Calculated properties

According to revPBE+D3, RuIn3 (P42/mnm) has a volume per atom of 22.2 Å^3/atom.
At the GGA-PBEsol level, trirutile ZnTa$_2$O$_6$ shows an a of 4.742 angstrom and a c-axis length of 9.152 angstrom.
According to optB88-vdW, Yb$_2$CdS$_4$ thiospinel has a computed band gap of 0.00 eV. When it is measured, the band gap is 2.5 eV (spinel).
At the HSE level, β-GaS (P6$_3$/mmc) (remark: of the electrons alone, at long wavelengths) shows an optical refractive index of 2.23 and a birefringence of 0.512. When it is measured, the refractive index is 2.715 (at 633 nm).
According to HSE06+D3, aragonite CaCO3 (Pnma) (remark: of the electrons alone, at long wavelengths) has an optical refractive index of 1.64 and a birefringence of 0.149. As measured, it has a refractive index of 1.63 (aragonite, at 589 nm, mean of principal indices) and a size of the birefringence of 0.156 (aragonite, at 589 nm).
At the PBE0 level, spinel ZnCr$_2$S$_4$ shows a computed band gap of 2.37 eV.
At the BEEF-vdW level, Cu$_3$SbSe$_3$ (Pnma) shows a volume per atom of 22.2 Å^3/atom. As measured, it has a volume of 20.70 Å³/atom (diffraction).
According to MS2, rocksalt LaS (remark: without LO-TO splitting) has an ω$_{max}$(Γ) of 262 cm-1.
At the HSE06+D3 level, CuSO$_4$ (Pnma) shows an a of 8.364 angstrom, a lattice parameter b of 6.660 angstrom and a c-axis length of 4.840 angstrom. Experimentally, it has a = 8.39, b = 6.69, c = 4.83 Å (diffraction, on the paper's own axes).
According to r2SCANh, Ba$_4$Ga$_4$SnSe$_{12}$ (P$\bar{4}$2$_1$c) has a volume per atom of 29.5 Å^3/atom. In the lab, Ba4Ga4SnSe12 (P-421c) shows a volume of 28.69 Å³/atom (153 K, diffraction).
According to GGA-PBE, BaLa$_2$In$_2$Se$_7$ (Pbam) has an a of 12.273 angstrom, a lattice parameter b of 13.091 angstrom and a c-axis length of 4.237 angstrom.
At the r2SCAN+U level, sursassite (Mn$_2$Al$_3$Si$_3$O$_{11}$(OH)$_3$) (remark: in its own antiferromagnetic order) shows a net magnetization of 0.00 μ_B/atom.